Computed values

Crystal  Space group  Case  measured  Functional  Remark  Result
Cr₄ZnSiC₂  P6̄m2  -  -  DFT-PBEsol  -  volume per atom 10.5 Å³/atom
Ga₄Se₃S  -  freestanding sheet  -  SCAN  doubtful  orientationally averaged effective hole mass (harmonic average) 2.809 m_0
VNbSiN  R3m  under 1.5 GPa  -  WC  -  calculated band gap 0.00 eV
Ni₃Sn₂Bi₂  Cm  +2% uniaxial deformation along [100], cell otherwise fixed  -  DFT-r2SCAN  -  mean density of states in a window of roughly ±0.2 eV centred on E_F 0.504 states/eV per atom
AgCu2Co2  R3m  -  -  vdW-DF-cx  -  magnetization M 0.65 Bohr magnetons per atom
Mg2MoB6  P6/mmm  -  -  PET-OMat-S (machine-learned potential)  -  elastic constant C44 88.64 GPa
Sn₄S₄Se₃Te  P3m1  uniaxial [112̄0] strain of -1%  -  DFT (LDA)  -  calculated band gap 0.00 eV
Na₂CoCrF₇  C2/m  -  Na2CoCrF7 (Imma): saturation moment per atom = 0.00491 μB (spontaneous moment, extrapolated to 0 K, magnetisation)  DFT-r2SCAN  -  magnetization M 0.27 Bohr magnetons per atom
HfSnS₄  Imma  -  -  DFT-r2SCAN  -  calculated minimum vertical band gap 0.756 eV
ScAuGe  P63mc  +3% biaxial strain in the (11-20) plane, other dimensions held  -  DFT-r2SCAN  doubtful: the average over energy may be far from the value at the Fermi level itself, and can even change the other way  mean density of states in a window of roughly ±0.2 eV centred on E_F 0.349 states/eV per atom
BC₂O  Pmm2  -  -  revPBE  doubtful: it relaxed to a cell whose proportions differ from the given one's by over 8%  calculated band gap 0.00 eV
WMo₂N₃  P6̄m2  -  -  PW91  doubtful: it includes the strain energy of another functional's geometry  energy relative to the ordered P3̄m1 structure 2.328 meV/atom
Sc2Ge2S5  P-3m1  -  -  rev-vdW-DF2  -  formation energy from the elements -1.26 eV atom⁻¹
PbBi₂SnO₆  R3  biaxially strained by +2% in the (101̄0) plane, cell otherwise fixed  -  RPBE  doubtful: the k-points may have missed a band edge, or a crossing of bands  calculated band gap 2.23 eV
LaSb₅O₁₂  R3̄m  (0001) biaxial strain, ε = -1.2%  -  HSEsol  -  calculated band gap 4.46 eV
beta-Ga₂Se₃  Cc  (100) biaxial strain, ε = -1.5%  Ga2Se3 (Cc): a = 6.66 Å (diffraction structure determination, on the paper's own axes)  DFT-PBE  -  a-axis lattice constant 6.833 Å; length of lattice vector b 11.80 Å; lattice constant c 6.672 Å; density ρ 4.892 g/cm^3; mean nearest-neighbour distance 2.418 Å; distance from selenium to the closest atom in its first coordination shell 2.375 Å
Sn₃GeSi₂N₈  Pm  biaxially strained by +1.6% in the (010) plane, cell otherwise fixed  -  PBE+D3(BJ)  -  strain-induced change in total energy 7.132 meV/atom; average in-plane stress (tensile positive) 4.904 GPa
Li2TaNbO6  R-3  -1.5% uniaxial strain along [1-100]  -  DFT-PBE  -  a-axis lattice constant 5.154 Å; lattice constant c 13.92 Å; density ρ 5.921 g/cm^3; mean nearest-neighbour distance 1.986 Å; distance from oxygen to the closest atom in its first coordination shell 1.981 Å; distance from O to its farthest first-shell neighbor 2.001 Å
cubic SrTiO₃  -  uniaxial [111] strain of +0.5%  unstrained SrTiO3 (Pm-3m): volume = 11.91 Å³/atom (diffraction)  DFT (LDA)  -  volume per atom 11.5 Å³/atom
hexagonal FeTe  P6₃/mmc  -  volume = 17.67 Å³/atom (diffraction)  rev-vdW-DF2  -  volume per atom 18.0 Å³/atom
Ga₃PAsSb  P3m1  biaxially strained by +1.5% in the (0001) plane, cell otherwise fixed  -  PET-OMat-S (machine-learned potential)  -  strain-induced change in total energy 4.778 meV/atom; average in-plane stress (tensile positive) 1.948 GPa
SnO  -  freestanding sheet  -  MS2  -  E_vac − E_CBM 2.57 eV
GeBiSbTe₄  -  freestanding sheet, in-plane uniaxial ε = +2%, ⊥ shortest lattice translation  -  DFT-PBE  -  ionization energy 5.04 eV
TaWMo₂Si₈  Cmm2  -  -  r2SCAN+rVV10  -  mean density of states in a window of roughly ±0.4 eV centred on E_F 0.223 states/eV per atom